Crystal	Space group	System	expt.	Method	Remark	Result
Ti3IrO	I4/mcm	neutral H interstitial, 30-atom cell	-	DFT (LDA)	-	density of states within about 0.4 eV of the Fermi level 0.848 states/eV per atom
Zr7Te	Fm-3m, no. 225	neutral Te(Zr) defect (next to 12 Zr), supercell of 32 atoms, under zirconium-rich conditions	-	DFT-PBEsol	-	formation energy 0.47 eV
Hf5Te4	I4/m, no. 87	-	-	DFT (r2SCAN)	-	lattice constant a 10.72 Å; lattice constant c 3.791 Å; density 10.70 g/cm³; mean distance to the nearest neighbour 2.925 Å; shortest distance between two atoms 2.904 Å
Ga3PAs2	-	thin film exposing the (010) face, thickness ≈ 10 Å, indexed as {10-10} in the underlying hexagonal cell	-	hybrid DFT (HSE06)	-	computed smallest direct gap 1.844 eV
Sc3Sn4Si	P-6, no. 174	-	-	MS2	-	density of states within about 0.4 eV of the Fermi level 0.587 states/eV per atom
In2GaAlTe4	I-42m, no. 121	-	-	hybrid DFT (HSE06)	-	computed gap between filled and empty levels 0.029 eV
Fe3Co5	I4/mmm, no. 139	-	-	DFT-PBEsol	-	density 8.934 g/cm³; mean distance to the nearest neighbour 2.470 Å; lattice constant a 4.980 Å; lattice constant c 6.927 Å; mean distance from Fe to its 12 nearest neighbours 2.477 Å; mean distance from Co to its 12 nearest neighbours 2.477 Å
V2Pd	Fd-3m, no. 227	-	-	DFT (r2SCAN)	-	lattice constant a 6.886 Å
Cu2HgSiSe2Te2	Fmm2	neutral Hg-on-Si antisite, 32-atom cell, from the pure elements	-	DFT (LDA)	doubtful: it includes the strain energy of another functional's geometry	formation energy 0.60 eV
TaSn3S6Se2	-	neutral v(Sn) defect (next to 6 S) in a sheet, 36-atom host supercell	-	hybrid DFT (HSE06)	-	density of states within about 0.4 eV of the Fermi level 0.207 states/eV per atom
iron trigallide	P42/mnm, no. 136	Pb(Ga) defect (2-fold site), x_Pb = 4.17%	-	r2SCAN+rVV10	doubtful	net spin moment of the cell 1 μB; largest spin moment on one atom 0.639 μB
MgZn3Se3Te	P3m1, no. 156	(11-20) surface plane, film 8.2 angstroms in thickness	-	hybrid DFT (HSE06)	-	computed smallest direct gap 2.837 eV
V5P3	P63/mcm	neutral V vacancy (15-fold site), 32-atom cell	-	DFT (r2SCAN)	-	largest shift of a host atom 0.223 Å
MoSeTe	P63mc	neutral Se vacancy, 24-atom cell	-	DD-RSH-CAM	-	computed widest gap near the Fermi level 0.348 eV; computed gap between filled and empty levels 0.348 eV
Sc3FeIn3Ge2	P-62m, no. 189	-	-	DFT-PBEsol	-	volume 18.9 Å³/atom
Ruddlesden-Popper Ba2ZrO4	-	Bi(Ba) defect, 1/10 substitution	-	SCAN+rVV10	doubtful: it includes the strain energy of another functional's geometry	substitution energy 5.98 eV
Rb2AgNbS4	Fddd	(010) surface, 16.9 Å film	-	r2SCAN+D3(BJ)-ATM	-	electron affinity 3.24 eV
NiAl12	Im-3, no. 204	-	-	DFT-PBEsol	-	density of states within about 0.4 eV of the Fermi level 0.398 states/eV per atom
Mg3Cd3STe5	P3m1, no. 156	neutral Cd(i) defect, 48-atom supercell, referenced to the pure elements	-	DFT (LDA)	doubtful: it includes the strain energy of another functional's geometry	formation energy 1.18 eV
Au3Ge2	P-1, no. 2	(010) surface plane, film 10.5 angstroms in thickness	-	DFT-PBEsol	-	mean distance to the nearest neighbour 2.563 Å; distance between the film's outermost nuclei 8.710 Å; shortest distance between two atoms 2.515 Å
Pt2CuZn	I4/mmm, no. 139	(100) surface plane, film 5.9 angstroms in thickness	-	DFT-PBEsol	-	work function 5.18 eV
Mg3Y2	P4/mmm	(110) surface, 5.3 Å film	-	PET-MAD-S 1.6 (machine-learned potential)	-	surface energy 0.90 J/m2
In5N2P3	Cm	-	-	HISS	-	computed band gap 0.39 eV
Pt3Al	I4/mcm, no. 140	Co(Al) defect, 1/8 substitution	-	DFT (r2SCAN)	-	lattice constant a 5.475 Å; lattice constant c 7.861 Å; mean distance from the doped site to its 12 nearest neighbours 2.757 Å; change in volume per atom -0.121 %
Heusler MnCo2Si	Fm-3m, no. 225	Ca(Co) defect, 1/16 substitution	-	hybrid DFT (HSE06)	doubtful: it includes the strain energy of another functional's geometry	substitution energy 4.42 eV
copper antimony disulfide	C2/c, no. 15	(110) surface plane, film 4.9 angstroms in thickness	CuSbS2 (Pnma): optical gap 1.4 eV (taken as an indirect edge, at an unstated temperature, by diffuse reflectance, on a powder)	hybrid DFT (HSE06)	-	computed band gap 1.30 eV
CoZn8	P-62m	-	-	DFT-PBEsol	-	volume 13.6 Å³/atom
Ta3Mo5	Cmmm, no. 65	neutral Mo(Ta) defect (site 2 of 2), 32-atom host supercell	-	vdW-DF2	-	density of states within about 0.4 eV of the Fermi level 0.567 states/eV per atom
Y4HfRh5	P4/mmm, no. 123	(110) surface plane, film 4.7 angstroms in thickness	-	DFT-PBEsol	doubtful	density of states within about 0.2 eV of the Fermi level 0.676 states/eV per atom
MgPb3S3Se	Cm, no. 8	(010) surface plane, film 8.2 angstroms in thickness	-	TASK	-	electron affinity 2.27 eV
Ni2HfGe2	I4/mmm, no. 139	-	-	SevenNet-0 (machine-learned potential)	-	lowest optical phonon at the zone centre (negative if imaginary) 73.02 cm⁻¹
Co3PtPd2	-	thin film exposing the (100) face, ~11 Å thick, indexed on the ordered crystal's axes, outermost Pd replaced by Ni	-	DFT-PBEsol	-	mean distance to the nearest neighbour 2.430 Å; height between the outermost atoms 8.757 Å; distance from a replaced site to the nearest atom of the rest of the film 2.320 Å